With SevenNet-l3i5 (machine-learned potential), we obtain for NiPtAgAl [P4mm] (remark: doubtful: it relaxed to a cell whose proportions differ from the given one's by over 8%) a cell volume per atom of 14.7 Å^3/atom.
Calculations on defect chalcopyrite HgGa2Se4 [No. 82] with DFT (PBEsol) yield a cell volume per atom of 25.3 Å^3/atom.
With rigid-ion Morse (force field), we obtain for MgZn2O3 [No. 8] (ordered Cm structure with 50% unlike-atom pairs) a cell volume per atom of 11.8 Å^3/atom.
With DFT (PBE), we obtain for ordered Ga1.5Al0.5O3 [No. 8] (-2.4% biaxial strain parallel to (100)) a cell volume per atom of 10.5 Å^3/atom.
In experiments on MgAu (Pm-3m), the volume is 17.31 Å³/atom (diffraction). Calculations on B2 MgAu [No. 221] with DFT (PBEsol) yield a cell volume per atom of 17.3 Å^3/atom.
Calculations on Ruddlesden–Popper Ba3Zr2O7 with rigid-ion Morse (force field) yield a cell volume per atom of 16.1 Å^3/atom.
Calculations on MgPt [No. 221] with DFT (PBEsol) yield a cell volume per atom of 15.4 Å^3/atom.
With GFN1-xTB (tight binding), we obtain for ordered In0.125Ga0.875P [No. 156] a cell volume per atom of 22.8 Å^3/atom.
With DFT (PBEsol), we obtain for NbW2Ga6 [No. 21] a cell volume per atom of 15.4 Å^3/atom.
Calculations on ordered CdS0.5Te0.5 [No. 160] with SevenNet-l3i5 (machine-learned potential) yield a cell volume per atom of 31.0 Å^3/atom.
Calculations on NbFeSb [F-43m] with DFT (PBE) yield a cell volume per atom of 17.6 Å^3/atom.
With MACE-MPA-0 (machine-learned potential), we obtain for Pt3GeSi [No. 63] (-3% biaxial strain parallel to (001)) a cell volume per atom of 15.4 Å^3/atom.